Calculated properties

At the PET-OMat-S (machine-learned potential) level, NiRuF6 in P312 (remark: without LO-TO splitting) shows a highest zone-center phonon of 582 cm⁻¹.

According to r²SCAN, HfAlGa2 in P4/mmm has an elastic Debye temperature of 289.7 K.

According to AM05, HfSiO4 in Cmmm (on the lattice of TiSiO4) has a hole mass (harmonic mean over directions) of 1.582 m_e.

At the HSE06+D3(BJ) level, C8H4Cl2N2 in C2/c (under 1 GPa) shows an electron effective mass of 2.91 electron masses.

According to HSE06, Ca2SeF2 in P-3m1 has an electron effective mass of 0.54 electron masses.

According to MACE-MPA-0 (machine-learned potential), Y6Co4AgAu in I4/mmm has a bulk modulus of 78 GPa.

At the HSE06 level, ZnMoCl6 in R-3 shows a largest spin moment on one atom of 1.705 μB.

According to HISS, Co3As in Pm-3n has a calculated band gap of 0.00 eV.

At the PBEsol+SOC level, BeMnTe2 in I-42d (remark: not the ground state) shows a largest spin moment on one atom of 4.276 μB and a largest orbital moment on one atom, in size of 0.028 μB.

According to PET-OMat-S (machine-learned potential), IrCuAl2 in Cmme (ε_[010] = -0.8%, uniaxial) has an energy relative to the unstrained cell of 0.748 meV/atom and a uniaxial stress, positive in tension of -2.261 GPa.

At the r²SCAN level, GaBAs2 in P-4m2 shows a bulk modulus of 98 GPa.

According to rev-vdW-DF2, pyrite-type RuS2 has a bulk modulus of 180 GPa.

According to r²SCAN, NaSbO3 in Cmcm has a longest distance from Sb to its first shell of neighbours of 1.981 Å.

At the BLYP level, Pt4CoAl5 in P4/mmm shows a magnetic moment of 0.07 μB per atom.

At the MACE-MPA-0 (machine-learned potential) level, Ba5BiPO2 in Cm shows a volume of 33.5 Å³ per atom.

According to PBEsol+DMFT, Mn2CoIn in F-43m (+3.6% biaxial strain in the (001) plane) has a largest lasting moment of a d shell in the paramagnet of 3.366 μB and a largest instantaneous moment of a d shell of 3.565 μB.

At the r²SCAN level, VCu3 in P6_3/mmc shows a lattice constant a of 5.248 Å, a lattice constant c of 4.168 Å, a density of 8.069 g/cm³ and a mean distance to the nearest neighbour of 2.568 Å.

According to r²SCAN, HfGeN2O in Cc (-0.5% biaxial strain parallel to (001)) has a calculated smallest direct gap of 3.915 eV.

At the PET-OMat-S (machine-learned potential) level, SnPb2STe2 in C2/m (Immm atomic arrangement) shows a volume of 32.0 Å³ per atom.

According to PBEsol, Mn3Fe3Co2Ni4 in P2/m has a mean distance from the Co site to its 12 nearest neighbours of 2.561 Å.

According to r2SCAN+D3(BJ), As2S3 in Pnma has an electron effective mass of 0.36 electron masses.

According to r2SCAN+rVV10, Ta3WS6 in R3 (ε_[11-20] = +2.4%, uniaxial) has a calculated band gap of 0.00 eV.

At the PBEsol level, RhAuCu4 in Pmmm shows a formation energy of 0.03 eV per atom.

At the PBEsol+DMFT level, CuGeF6 in P-1 shows a largest lasting moment of a d shell in the paramagnet of 0.969 μB and a largest instantaneous moment of a d shell of 0.986 μB.

According to MACE-MPA-0 (machine-learned potential), CuFeBr2I2 in P1 has a bulk modulus of 6 GPa.

According to r²SCAN, Ta4Mo3 in I4/mmm (+2% [100] uniaxial strain, lateral dimensions fixed) has a reflectance at 589 nm of 53.68 %, a refractive index at 589 nm of 3.450, an extinction coefficient at 589 nm of 3.161, a refractive index at 193 nm of 1.106 and an extinction coefficient at 193 nm of 3.171.

At the PBEsol level, Hf3Bi2Sb in Cmcm shows a lowest optical phonon at the zone centre (negative if imaginary) of 37.40 cm⁻¹.

At the HSE06 level, CdZnSSe in P6_3mc (+1% biaxial strain parallel to (10-10)) shows a calculated band gap of 2.15 eV. In the lab, Cd0.5Zn0.5S0.5Se0.5 (wurtzite, P63mc) shows a band gap of 2.45 eV (film, 300 K, optical transmission).

At the r²SCAN level, K4Mg4As2BiSb in I4mm shows a lattice constant a of 6.648 Å, a lattice constant c of 16.15 Å, a density of 3.417 g/cm³ and a mean distance to the nearest neighbour of 3.051 Å.

At the LDA level, RbLiCoSe2 in I-4m2 (remark: not the ground state; doubtful: it includes the strain energy of another functional's geometry) shows a formation energy of -0.74 eV per atom.

At the PBEsol+SOC level, MoNi7 in P-6m2 shows a density of states within about 0.2 eV of the Fermi level of 1.173 states/eV per atom.

At the HSE06 level, CdZn2STe2 in C222 (+2% biaxial strain parallel to (001)) shows a calculated band gap of 0.66 eV.